First-principles data

We ran r2SCAN+rVV10 on IrSi$_4$O$_{10}$ in P4/ncc, #130 (lattice parameters set to CoSi$_4$O$_{10}$ values) and found that its largest atomic spin magnetic moment is 1.457 μB.

We ran HSE06 on Rb2CoF4 in I4/mmm (+1% uniaxial strain along [110]) and found that its largest atomic spin magnetic moment is 2.787 μB.

When GaCr in Fd$\bar{3}$m, #227 (lattice parameters set to CrAl values) is calculated with mBEEF, the largest atomic spin magnetic moment is 3.342 μB.

We ran r2SCAN on Li4TiV3O8 in P-1 and found that its largest atomic spin magnetic moment is 2.200 μB.

We ran r2SCAN on FeMgCl$_6$ in R$\bar{3}$, #148 and found that its largest atomic spin magnetic moment is 3.625 μB.

As measured, FeRbCl3 (P63/mmc) has an ordered moment of 2 μB (for Fe, 1.6 K, neutron powder diffraction). We ran r2SCAN on FeRbCl₃ in Pm3̄m and found that its largest atomic spin magnetic moment is 3.526 μB.

We ran HSE06+D3(BJ) on C$_7$H$_7$Cl$_2$CuN$_7$ in P$\bar{1}$, #2 and found that its largest atomic spin magnetic moment is 0.693 μB.

We ran HSE06 on Nd$_2$S$_2$Te in I4/mmm, #139 and found that its largest atomic spin magnetic moment is 2.872 μB.

When Cu$_3$SrGe$_4$O$_{12}$ in Im$\bar{3}$, #204 (lattice parameters set to SrCu$_3$Sn$_4$O$_{12}$ values) is calculated with HSE06, the largest atomic spin magnetic moment is 0.738 μB.

When Lu2Mn2O3Se2 in I4/mmm is calculated with r2SCAN (remark: not the ground state), the largest atomic spin magnetic moment is 4.400 μB.

When MoNiMn$_2$O$_6$ in R3, #146 (at 8 gigapascals) is calculated with HSE06 (remark: doubtful), the largest atomic spin magnetic moment is 4.373 μB.

When V$_2$MgO$_5$ in Cmcm, #63 (uniaxially strained by -2.4% along [001]) is calculated with HSE06, the largest atomic spin magnetic moment is 1.029 μB.

We ran PBEsol on PtCoBa$_2$N in P4/mmm, #123 (lattice parameters set to Ca$_2$CoPtN values) (remark: doubtful) and found that its largest atomic spin magnetic moment is 0.000 μB.

When MoKCs$_2$F$_6$ in Fm$\bar{3}$m, #225 is calculated with WC, the largest atomic spin magnetic moment is 2.435 μB.

When CuMn$_2$Ge in P4/mmm, #123 (magnetic ordering: 90° spiral) is calculated with PBEsol, the largest atomic spin magnetic moment is 2.512 μB and the relative total energy (ferromagnetic start = 0) is 62.68 meV per Mn atom.

When V$_{10}$SrO$_{15}$ in Cmce, #64 (+3% uniaxial deformation along [010], cell otherwise fixed) is calculated with r2SCAN, the largest atomic spin magnetic moment is 1.743 μB and the strain energy is 32.10 meV per atom.